GGA-PBE gives orthorhombic Y2Co3P4 in Ibam a maximum local spin moment of 0.520 Bohr magnetons.
SevenNet-l3i5+D3(BJ) (machine-learned potential) gives triclinic Zn4SnGeSi2N8 in P1 (uniaxially strained by -1% along [100]) an elastic strain energy of 1.021 meV per atom and a uniaxial stress (tension positive) of -2.852 GPa.
PBE+D3 gives monoclinic Cu2GaAlO4 in P2/m (pressurized to 5 GPa) a conduction-band effective mass of 0.54 m_0.
GGA-PBEsol predicts that orthorhombic tridymite (SiO2) in C2221 has a cell parameter a of 5.001 Å, a lattice constant b of 8.877 Å, a c-axis length of 8.315 Å, a ρ_calc of 2.162 g/cm^3, a ⟨d_NN⟩ of 1.615 Å and a distance from silicon to the closest atom in its first coordination shell of 1.610 Å. Experiment gives it a = 5.034, b = 8.755, c = 8.212 Å (diffraction, on the paper's own axes) and a density of 2.26 g/cm³ (α-tridymite, natural mineral).
LDA gives tetragonal HfWO5 in I4mm a calculated direct band gap of 1.422 eV.
HSE06 gives monoclinic Bi4Sb2STe8 in C2/m a calculated direct band gap of 0.585 eV.
LDA gives rhombohedral Nb2Ru3Ag in R-3m (lattice fixed to that of Nb2Co3Ag) a DOS near E_F (about ±0.2 eV) of 1.534 states/eV per atom.
GGA-PBEsol predicts that NaTiSi2O6 in C2/c (+1.5% uniaxial strain along [100]) has a net magnetization of 0.10 μ_B/atom.
GGA-PBE gives trigonal ordered Ge0.625Sn0.375 in P3m1 (-1% equibiaxial strain in (11-20)) an out-of-plane strain ε_⊥ for the (11-20) orientation of 0.596 %.
GGA-PBE predicts that rhombohedral Pd5PbSi in R3m (lattice fixed to that of Pd5PbGe) has a ⟨d_NN⟩ of 2.523 Å and a Si-site bond length averaged over the 11 nearest neighbours of 2.765 Å.
GGA-PBEsol gives tetragonal Mg4SSeTe2 in P-42m (+0.5% equibiaxial strain in (001)) a calculated E_g of 1.72 eV.
MACE-MPA-0 (machine-learned potential) gives Sr2ZrHfO6 in P4/mbm a highest Gamma-point phonon wavenumber of the calculated cell of 775.4 cm^-1 and a relative energy vs. I4/m ordering of 0.308 meV per atom.
LDA predicts that rhombohedral ScIn3O6 in R3 (uniaxial strain ∥ [11-20]: +2%, transverse dimensions constant) has a calculated direct band gap of 2.252 eV.
PW91 gives cubic perovskite CaNbO3 in Pm-3m (remark: doubtful: it includes the strain energy of another functional's geometry) a formation enthalpy of -2.81 eV per atom.
GGA-PBE predicts that trigonal Ta3Nb3Ru2C4 in P-3m1 (uniaxially strained by -1% along [1-100]) has an average transverse strain of 0.264 %.
GGA-PBE predicts that an atomically thin sheet of MoSe2 (lattice fixed to that of MoS2) has a conduction-band effective mass of 0.54 m_0.